Calculated properties

With DFT-LDA, we obtain for LuLi<sub>2</sub>Cl<sub>5</sub> (I4/m, No. 87) (-0.75% uniaxial strain along [110]) a V/N of 21 Å³ per atom.
With DFT (PBEsol), we obtain for AlRu<sub>3</sub> (Fm-3m, No. 225) (at 12 GPa) a V/N of 13 Å³ per atom.
Calculations on WNbS4 (P-6m2) with DFT-LDA yield a V/N of 18 Å³ per atom.
With DFT (PBE), we obtain for Mg<sub>2</sub>KRbF<sub>6</sub> (P4/mmm, No. 123) (-2.4% biaxial strain in the (001) plane) a V/N of 14 Å³ per atom.
Calculations on NiVSi (F-43m, No. 216) with PET-OMat-S (machine-learned potential) yield a V/N of 14 Å³ per atom.
Calculations on Bi<sub>2</sub>Sb<sub>4</sub>Se<sub>2</sub>Te<sub>7</sub> (Cm, No. 8) (-3% biaxial strain in the (100) plane) with PET-MAD-S 1.6+D3(BJ) (machine-learned potential) yield a V/N of 31 Å³ per atom.
Calculations on InAl7N8 (Pm) with PET-OMAD-S+D3(BJ) (machine-learned potential) yield a V/N of 11 Å³ per atom.
Calculations on Sn<sub>2</sub>Si<sub>3</sub> (Cm, No. 8) (-2% biaxial strain in the (001) plane) with r2SCAN meta-GGA yield a V/N of 25 Å³ per atom.
Calculations on rock-salt LiCl (Fm-3m) (+1% biaxial strain in the (111) plane) with DFT (PBEsol) yield a V/N of 16 Å³ per atom. Measurements on unstrained LiCl (Fm-3m) find a volume of 17.00 Å³/atom (diffraction).
With PBE+U, we obtain for CoTl2O4 (Cmcm) a V/N of 15 Å³ per atom.
With DFT (PBE), we obtain for BeCd<sub>2</sub>S<sub>2</sub>Se (P3m1, No. 156) a V/N of 23 Å³ per atom.
With GFN1-xTB (tight binding), we obtain for SnSi11 (Cm) a V/N of 23 Å³ per atom.
With DFT (PBEsol), we obtain for NbLiO<sub>2</sub>S (Cc, No. 9) (+0.75% biaxial strain in the (001) plane) a V/N of 13 Å³ per atom.
Calculations on ScGe2SbTe5 (P3m1) (+3% biaxial strain in the (0001) plane) with rev-vdW-DF2 yield a V/N of 30 Å³ per atom.
Calculations on FeCrB (Fmmm, No. 69) with DFT (PBE) yield a V/N of 9 Å³ per atom.
With PET-OMat-S (machine-learned potential), we obtain for BaTaO3 (Pm-3m) (-2% biaxial strain in the (001) plane) a V/N of 14 Å³ per atom.
With DFT (PBE), we obtain for Ti<sub>2</sub>NiRu (P4/mmm, No. 123) a V/N of 14 Å³ per atom.
Calculations on TiF<sub>2</sub>Br<sub>2</sub> (Cmmm, No. 65) (+0.8% biaxial strain in the (010) plane) with optB88-vdW yield a V/N of 25 Å³ per atom.
Calculations on Sn<sub>3</sub>Ge<sub>4</sub>Si<sub>3</sub> (Cm, No. 8) (-2% biaxial strain in the (001) plane) with r2SCAN meta-GGA yield a V/N of 24 Å³ per atom.
With MACE-MPA-0 (machine-learned potential), we obtain for NiFeW<sub>4</sub>B<sub>4</sub> (C2/m, No. 12) (-3% biaxial strain in the (100) plane) a V/N of 10 Å³ per atom.
With PET-OMat-S (machine-learned potential), we obtain for Ti<sub>2</sub>GeSi<sub>3</sub> (C222, No. 21) a V/N of 15 Å³ per atom.
With LAK, we obtain for hexagonal TaB<sub>2</sub> a V/N of 9 Å³ per atom. In experiments on TaB2 (P6/mmm), the volume is 8.98 Å³/atom (diffraction).
With BLYP, we obtain for SnWO5 (I4mm) (at 6 GPa) a V/N of 19 Å³ per atom.
With GFN1-xTB (tight binding), we obtain for Al<sub>3</sub>GaPSbAs<sub>2</sub> (Amm2, No. 38) (+1.2% biaxial strain in the (001) plane) a V/N of 23 Å³ per atom.
Calculations on AlGa<sub>2</sub>P<sub>3</sub> (Cmc2<sub>1</sub>, No. 36) (Cmc21 order with 56% unlike pairs) with MACE-MPA-0 (machine-learned potential) yield a V/N of 21 Å³ per atom.
Calculations on Ag2PdH4 (I4/mmm) with PET-OMat-S (machine-learned potential) yield a V/N of 11 Å³ per atom.
With DFT (PBEsol), we obtain for EuTe (Fm-3m, No. 225) a V/N of 32 Å³ per atom. When it is measured, the volume is 35.68 Å³/atom (diffraction).
With DFT (PBE), we obtain for HgCdTe<sub>2</sub> (P-4m2, No. 115) a V/N of 37 Å³ per atom.
With PET-OMat-S (machine-learned potential), we obtain for In<sub>2</sub>CdGeO<sub>6</sub> (P-6m2, No. 187) (at 8 GPa) a V/N of 13 Å³ per atom.
With PET-OMAD-S (machine-learned potential), we obtain for Te (Pm-3m, No. 221) a V/N of 31 Å³ per atom. Experimentally, Te (P3121) has a volume of 33.99 Å³/atom (diffraction).
Calculations on Zn<sub>2</sub>SnCuO<sub>4</sub> (C2/m, No. 12) (-0.75% biaxial strain in the (001) plane) with PET-OMat-S (machine-learned potential) yield a V/N of 13 Å³ per atom.
With MACE-MPA-0 (machine-learned potential), we obtain for TaNb3C4 (Imm2) a V/N of 12 Å³ per atom.